Within r2SCAN+rVV10, MoNS (No. 166) is found to have a bulk modulus of 87 GPa.
pyrochlore lutetium titanate (No. 227) was studied in PBEsol, where its average volume per atom equals 11 Å³ per atom.
altaite (lead telluride) (temperature: 300, bands: hse06, carriers: holes, doping: 19) was studied in r2SCAN's bands fitted to HSE06's (with spin-orbit coupling), where its HSE06+SOC band gap of the bands used equals 0.20 eV.
TlPdTe (No. 62) was studied in r2SCAN, where its total magnetic moment per atom equals 0.0 Bohr magnetons per atom.
Ta3W2B12 (No. 191) was studied in r2SCAN, where its total magnetic moment per atom equals 0.0 Bohr magnetons per atom.
MgAs2Te2Se2 (No. 62) was studied in vdW-DF-cx, where its average volume per atom equals 27 Å³ per atom.
Within r2SCAN+rVV10, ilmenite-type zinc metastannate (No. 148) is found to have a shear modulus μ of 52 GPa and a Young's modulus (Y) of 143 GPa.
lutetium borate (No. 190) was studied in PBE0, where its formation energy equals -3.2 eV per atom.
Within r2SCAN, Sn3Ge (No. 26) is found to have a calculated band gap of 0.0 eV.
Within r2SCAN, Ta9W (No. 65) is found to have a total magnetic moment per atom of 0.0 Bohr magnetons per atom.
Rb2Ce2S5 (Cmce) was studied in HSE06, where its calculated smallest direct gap equals 1.46 eV.
Within r2SCAN, Na2S3 (C2/c) is found to have an ε_∞ (r2SCAN) of 4.39.
Within r2SCAN, HfVMo (No. 74) is found to have a volumetric mass density of 10.61 g/cm3, a decomposition energy (negative if stable) of -15 meV per atom, an atomization energy per atom of 5.70 eV per atom and a total density of states (TDOS) at E_F of 1.11 per eV per atom.
Within r2SCANh, Zn2Ti3O8 (C2/m) (remark: without LO-TO splitting) is found to have an ω_max(Γ) of 732 cm^-1.
Cu7S3Cl4 (Cm) was studied in r2SCAN, where its transparency bandwidth above the lowest plasmon energy equals 0.19 eV, its width of the energy window where the principal components of Re ε differ in sign equals 0.20 eV, its CIE 1976 a,b chroma equals 11, its CIELAB lightness equals 31, its CIE a* equals 10 and its b* value equals 4.
Within r2SCAN, Mg4P6ON12 (No. 217) is found to have a shear modulus μ of 87 GPa and a Young's modulus (Y) of 221 GPa.
Within Meep, on r2SCAN, YTaB4 (Pbam) is found to have an extinction ratio of the wire-grid polariser at a wavelength of 365 nm of 29.8 dB and a transmittance of the wire-grid polariser at a wavelength of 365 nm of 65 %.
Within r2SCAN, for one domain at 0 K, LiNbO3-type zinc metatitanate (No. 161) is found to have a magnitude of d_33 along [001] of 10.9 pC/N.
MgBe3GeN4 (No. 156) was studied in r2SCAN, where its total magnetic moment per atom equals 0.0 Bohr magnetons per atom.
Ga2AlN3 (P3m1) was studied in HSE06, where its calculated smallest direct gap equals 3.15 eV. Experiment gives Ga2AlN3 (alloy, P63mc) a band gap of 4.09 eV (film, photoluminescence peak).
NaZn2InTe4 (No. 121) was studied in HSE06, where its calculated smallest direct gap equals 1.84 eV, its volumetric mass density equals 4.86 g/cm3 and its decomposition energy (negative if stable) equals 42 meV per atom.
Within r2SCAN, Li2CaNb4O8 (No. 10) is found to have a bulk modulus of 165 GPa.
Within r2SCAN, trinickel phosphide (No. 165) is found to have a shear modulus μ of 79 GPa and a Young's modulus (Y) of 213 GPa.
Within r2SCAN+U, PbCuGe2O6 (No. 61) (remark: the magnetic order is undecided) is found to have a total magnetic moment per atom of 0.0 Bohr magnetons per atom.